## AgCNS (Pnnm), Ge substituting for N, 1 in 8
r2SCAN+D3(BJ) results
calculated max. energy gap near EF: 1.286 eV
calculated E_gap (HOMO-LUMO): 0.577 eV
lab value: AgCNS (C2/c): band gap = 3.4 eV (powder, nanostructure, diffuse reflectance)